Simulation summary

When moganite (SiO₂) (+1.5% strain applied along the [100] axis) is calculated with DFT (PBEsol), the cell volume per atom is 13 Å³/atom. When unstrained SiO2 (C2/c) is measured, the volume is 12.67 Å³/atom (298 K, diffraction).
When intermetallic Ta₃Nb₃In₂ (space group I4mm, #107) is calculated with MACE-MPA-0 (machine-learned potential), the cell volume per atom is 19 Å³/atom.
We ran DFT (PBEsol) on A15 IrNb₃ (under biaxial strain of -1.2% in the (111) plane) and found that its cell volume per atom is 16 Å³/atom. Experimentally, unstrained IrNb3 (Pm-3n) has a volume of 16.92 Å³/atom (diffraction).
When intermetallic RuPt₂NiAl₄ (space group Cmmm, #65) (under biaxial strain of +1% in the (010) plane) is calculated with PET-OMat-S (machine-learned potential), the cell volume per atom is 14 Å³/atom.
We ran r2SCAN meta-GGA on the zirconium ruthenium silicide ZrRuSi (space group Pnma, #62) and found that its cell volume per atom is 16 Å³/atom. In the lab, ZrRuSi (P-62m) shows a volume of 15.78 Å³/atom (diffraction).
When intermetallic Nb₂Cu (space group P6₃/mmc, #194) (5 GPa) is calculated with MACE-MPA-0 (machine-learned potential), the cell volume per atom is 16 Å³/atom.
We ran HSE06 hybrid DFT on intermetallic Sr₂PtAuGa₁₂ (space group I4/mmm, #139) (under biaxial strain of +3% in the (100) plane) and found that its cell volume per atom is 21 Å³/atom.
When intermetallic MnNi₁₅ (space group Pm3̄m, #221) is calculated with vdW-DF2, the cell volume per atom is 12 Å³/atom.
We ran rev-vdW-DF2 on As₂S₃ (space group P1̄, #2) (under biaxial strain of +2% in the (001) plane) and found that its cell volume per atom is 25 Å³/atom. Experimentally, unstrained As2S3 (P-1) has a volume of 24.42 Å³/atom (diffraction).
We ran PET-OMat-S (machine-learned potential) on LiUFe4P4 (space group Cmmm) and found that its cell volume per atom is 13 Å³/atom.
We ran EAM (force field) on intermetallic Co₄NiCu₅ (space group Cm, #8) and found that its cell volume per atom is 11 Å³/atom.
When Mn2CoInN (space group P4/mmm) (+2% biaxial strain in the (001) plane) is calculated with DFT (PBEsol), the cell volume per atom is 11 Å³/atom.
When Bi₂CN₂O₂ (space group P6₃/mmc, #194) is calculated with DFT-LDA, the cell volume per atom is 15 Å³/atom.
When Ca2SbI (space group P3m1) is calculated with DFT-LDA, the cell volume per atom is 36 Å³/atom.
When intermetallic Co₃Ni (space group I4/mmm, #139) (+2% strain applied along the [110] axis) is calculated with MEAM (force field), the cell volume per atom is 11 Å³/atom.
We ran BEEF-vdW on GaIn₃PAs₃ (space group Cm, #8) (under biaxial strain of -2% in the (001) plane) and found that its cell volume per atom is 27 Å³/atom.
We ran r2SCAN meta-GGA on Mg₆Cd₂S₅Te₃ (space group P3m1, #156) and found that its cell volume per atom is 27 Å³/atom.
When the calcium aluminum sulfide CaAl₂S₄ (space group I422, #97) (+1.6% strain applied along the [100] axis) is calculated with r2SCAN meta-GGA, the cell volume per atom is 22 Å³/atom.
We ran MACE-MPA-0 (machine-learned potential) on ZnGaAlS4 (space group I-4) (+2.4% biaxial strain in the (001) plane) and found that its cell volume per atom is 22 Å³/atom.
We ran DFT-LDA on CO₂ (space group C2/c, #15) (6 GPa) and found that its cell volume per atom is 10 Å³/atom. Experiment gives CO2 (Pa-3) at ambient pressure a volume of 14.82 Å³/atom (150 K, diffraction).
We ran MACE-MPA-0 (machine-learned potential) on Ca₂As₂O₇ (space group P1̄, #2) and found that its cell volume per atom is 15 Å³/atom.
We ran r2SCAN meta-GGA on Ba₃SSe₂ (space group P3̄m1, #164) (under biaxial strain of +1% in the (112̄0) plane) and found that its cell volume per atom is 36 Å³/atom.
When the cobalt gallium tin germanide Co₃Ga₂SnGe (space group C2/c, #15) (moments aligned ferromagnetically) is calculated with r2SCAN meta-GGA, the cell volume per atom is 14 Å³/atom.
When the iron palladium germanide Fe₅Pd₆Ge (space group Immm, #71) is calculated with PET-OMat-S (machine-learned potential), the cell volume per atom is 14 Å³/atom.
When SrCO3 (space group R32) is calculated with HSE06 hybrid DFT, the cell volume per atom is 15 Å³/atom. In the lab, SrCO3 (Pnma) shows a volume of 12.95 Å³/atom (diffraction).
We ran r2SCAN+D3(BJ) on Te3As4 (space group R-3m) (-2.4% biaxial strain in the (0001) plane) and found that its cell volume per atom is 25 Å³/atom.
We ran PET-OMat-S (machine-learned potential) on AgAu8In3 (space group R3m) and found that its cell volume per atom is 21 Å³/atom.
When HfSn₄S₄Se₆ (space group P3m1, #156) is calculated with PET-OMat-S+D3(BJ) (machine-learned potential), the cell volume per atom is 24 Å³/atom.
We ran r2SCAN meta-GGA on the tantalum cobalt silicide TaCoSi (space group Pnma, #62) and found that its cell volume per atom is 13 Å³/atom.
When intermetallic AuZn₂Ag (space group P4/mmm, #123) is calculated with PBEsol+D3(BJ), the cell volume per atom is 15 Å³/atom. Measurements on AuZn2Ag (Fm-3m) find a volume of 15.60 Å³/atom (diffraction).
When intermetallic ZrHf₄Co (space group P4/mmm, #123) is calculated with DFT (PBEsol), the cell volume per atom is 19 Å³/atom.
When Be₂F₃I (space group Cm, #8) (+1% strain applied along the [010] axis) is calculated with r2SCAN+D3(BJ), the cell volume per atom is 19 Å³/atom.